Compound	Space group	Case	Theory	Result	experiment
strontium titanium oxide (010)	#11	7.7 Å film	SCAN	ionization energy 5.50 eV	SrTiO3 (cubic perovskite, Pm-3m): ionisation energy = 7.5 eV ((001) face, photoelectron spectroscopy)
MgCu2-type BaPt2	-	-	optB86b-vdW	DOS near EF (about ±0.4 eV) 0.483 states/eV per atom	-
Y2HfRh2	P4/mbm	neutral Rh vacancy, 30-atom cell	AM05	DOS near EF (about ±0.4 eV) 0.821 states/eV per atom	-
potassium tetrafluorobromate(III)	#140	V_F^{0}, 24-atom cell	DFT-r2SCAN	net spin magnetic moment per cell 1 μ_B; maximum site-projected spin moment 0.357 μ_B	-
WTi3O8 (001)	#71	10.0 Å film	DFT-HSE06	DOS near EF (about ±0.2 eV) 0.079 states/eV per atom; spin polarization near the Fermi level 97.00 %; maximum site-projected spin moment 1.077 μ_B	-
GaIn2N3	Imm2	-	B1WC	calculated energy gap 1.03 eV	-
barium calcium tungsten oxide (010)	#12	8.8 Å film	SG4	ionization energy 5.13 eV	-
Cu3Au-type TiIr3 (311)	-	5.8 Å film	r2SCAN+SOC	WF 4.56 eV	-